{"formula": "AlBS3", "sg": "Cmc2_1, no. 36", "xc": "HSE06", "calculated least direct gap [eV]": 3.21, "calculated band gap with spin-orbit coupling [eV]": 3.20}
{"formula": "IrNiKBr6", "sg": "P312, no. 149", "xc": "HSE06", "calculated least direct gap [eV]": 3.25, "calculated band gap with spin-orbit coupling [eV]": 2.96}
{"formula": "RaReF6", "sg": "R-3m", "xc": "HSE06", "calculated least direct gap [eV]": 5.80}
{"formula": "In2SiSe3", "sg": "P-1, no. 2", "xc": "r2SCAN+rVV10", "calculated least direct gap [eV]": 0.75}
{"formula": "NbNaO3", "sg": "Pmn2_1, no. 31", "expt.": "NbNaO3 (Pbcm): smallest direct gap 4.45 eV (295 K, spectroscopic ellipsometry); NbNaO3 (orthorhombic perovskite, Pbcm): band gap 3.45 eV", "xc": "HSE06", "calculated least direct gap [eV]": 3.77, "calculated band gap with spin-orbit coupling [eV]": 3.76}
{"formula": "VSe2", "sg": "R3m", "xc": "r2SCAN+rVV10", "calculated least direct gap [eV]": 0.64}
{"formula": "MgAgP2O7", "sg": "C2, no. 5", "xc": "HSE06", "calculated least direct gap [eV]": 2.26}
{"formula": "Na2ZnSi3O8", "sg": "P21", "xc": "HSE06", "calculated least direct gap [eV]": 5.92, "calculated band gap with spin-orbit coupling [eV]": 5.92}
{"formula": "Sr2PdH4", "sg": "Pnma", "xc": "HSE06", "calculated least direct gap [eV]": 2.69, "calculated band gap with spin-orbit coupling [eV]": 2.52}
{"formula": "SnCdNaKS4", "sg": "I-4, no. 82", "xc": "HSE06", "calculated least direct gap [eV]": 3.00, "calculated band gap with spin-orbit coupling [eV]": 3.00, "calculated least direct gap with spin-orbit coupling [eV]": 3.00}
{"formula": "Ga2BaSb2", "sg": "Pnma, no. 62", "expt.": "band gap 0.35 eV (orthorhombic, approximate)", "xc": "r2SCAN+rVV10", "calculated least direct gap [eV]": 0.33, "calculated band gap with spin-orbit coupling [eV]": 0.22}
{"formula": "CsMgAcF6", "sg": "Imma", "xc": "r2SCAN", "calculated least direct gap [eV]": 7.06, "calculated band gap with spin-orbit coupling [eV]": 7.00}
{"formula": "C22H42Si2", "sg": "P-1, no. 2", "xc": "r2SCAN+rVV10", "calculated least direct gap [eV]": 3.72}
{"formula": "ordered Cs0.5Na0.5C", "sg": "Pbcm, no. 57", "xc": "HSE06", "calculated least direct gap [eV]": 4.59, "calculated band gap with spin-orbit coupling [eV]": 4.55}
{"formula": "NiTiO3", "sg": "P1", "xc": "HSE06", "calculated least direct gap [eV]": 3.69}
{"formula": "Al(OH)2Cl·2H2O", "sg": "C2/c", "xc": "HSE06", "calculated least direct gap [eV]": 7.09, "calculated band gap with spin-orbit coupling [eV]": 7.06}